Simulation summary

formula & space group & method & heat of formation [eV/atom] & measured \\
\hline
cubic Ta3Al & Pm-3n & r2SCAN & -0.15 & Ta3Al (phase not stated): formation enthalpy -37.2 kJ/mol (298 K, Knudsen effusion mass spectrometry) \\
orthorhombic Y2Bi12O14(TeO3)4Te2S & Fmm2 & r2SCAN+rVV10 & -1.50 & - \\
KPrCdS3 & R3m & r2SCAN & -1.67 & - \\
CsGe8H & P21/m & r2SCAN & -0.05 & - \\
orthorhombic LiGe & Cmcm & r2SCAN & -0.24 & - \\
tetragonal MgSb2O6 & P4_2/mnm & HSE06 & -1.78 & formation enthalpy -1743 kJ/mol (bystromite (tetragonal), powder, 298.15 K, high-temperature oxide melt solution calorimetry) \\
monoclinic NaAgGaAlO4 & Pc & r2SCAN+rVV10 & -2.10 & - \\
monoclinic AcInBiSb & P2_1/m & r2SCAN & -0.76 & - \\
orthorhombic MgSnO2F2 & Pmmm & r2SCAN & -2.75 & - \\
orthorhombic SbICl2 & Pnma & HSE06+D3 & -0.75 & - \\
cubic Cs4PbGe3 & P-43n & r2SCAN & -0.34 & - \\
monoclinic La3VO7 & Cm & r2SCAN & -3.38 & - \\
triclinic Cs2AgNbTe4 & P-1 & r2SCAN+rVV10 & -0.79 & - \\
tetragonal ZnBeSi2N4 & I-4 & HSE06 & -1.04 & - \\
cubic Ti3Pt2CuO & Fd-3m & r2SCAN & -1.35 & - \\
Pd5GaI2 & I4/mmm & r2SCAN & -0.36 & - \\